Simulation summary

PET-OMat-S+D3(BJ) (machine-learned potential) gives Bi₂SSeTe (P2₁/m) a volume of 29.5 Å³/atom.
HSE06 predicts that Ag₂ZnGeSe₃S (Cm) has a volume of 24.2 Å³/atom.
PBEsol predicts that Ca₃BeN₂O (P4/mmm) has a volume of 14.0 Å³/atom.
HSE06 predicts that Sr₆S₅Se (C2/m) has a volume of 28.0 Å³/atom.
r2SCAN gives HgCd2S3 (I-4m2) a volume of 25.7 Å³/atom.
PBEsol predicts that LaYOs₄ (F-43m) has a volume of 18.2 Å³/atom.
HSE06 gives BaCd₂N₂ (P-3m1) a volume of 17.8 Å³/atom.
PET-OMat-S (machine-learned potential) gives BaSrCaFeO₅ (Imm2) (P = 2 GPa) a volume of 14.4 Å³/atom.
LDA predicts that SbBN₂ (P-4m2) (remark: doubtful: it relaxed to a cell whose proportions differ from the given one's by over 8%) has a volume of 10.5 Å³/atom.
SevenNet-l3i5 (machine-learned potential) gives Ca₂NiN₂ (I4/mmm) a volume of 15.7 Å³/atom. Measurements on it find a volume of 15.56 Å³/atom (297 K, diffraction).
LAK gives CdLa2SiO6 (R-3) a volume of 12.7 Å³/atom.
r2SCAN gives NbTa (Cmmm) a volume of 18.0 Å³/atom.
r2SCAN predicts that CaAu₂In (Fm-3m) has a volume of 21.3 Å³/atom.
PBEsol predicts that NbAuLi (Cmme) has a volume of 16.5 Å³/atom.
MS2 gives Ge₃Si₂C₃ (Fmm2) a volume of 13.4 Å³/atom.
rVV10 predicts that Mo₂SSeTe₂ (R3m) has a volume of 22.9 Å³/atom.
optB88-vdW gives Nb₄InB₂P (P-6m2) a volume of 15.6 Å³/atom.
PBEsol gives zinc gallium selenide (P-42m) a volume of 23.4 Å³/atom.
PET-OMAD-S (machine-learned potential) gives RbTaF₃ (Pm-3m) (-1.5% equibiaxial strain in (001)) a volume of 15.2 Å³/atom.
LDA predicts that In₂Ni₂BiSb (P-4m2) has a volume of 19.9 Å³/atom.
r2SCAN gives α-Sr₂VO₄ (I4/mmm) a volume of 13.1 Å³/atom. Experiment gives it a volume of 13.22 Å³/atom (diffraction).
r²SCAN+rVV10 gives W (Im-3m) (+1% uniaxial strain along [111]) a volume of 15.7 Å³/atom. Experiment gives unstrained W (Im-3m) a volume of 15.85 Å³/atom (298 K, diffraction).
HSE12s gives V3Li (Cmmm) a volume of 13.7 Å³/atom.
rVV10 predicts that TiBr2Cl (P1) has a volume of 26.0 Å³/atom.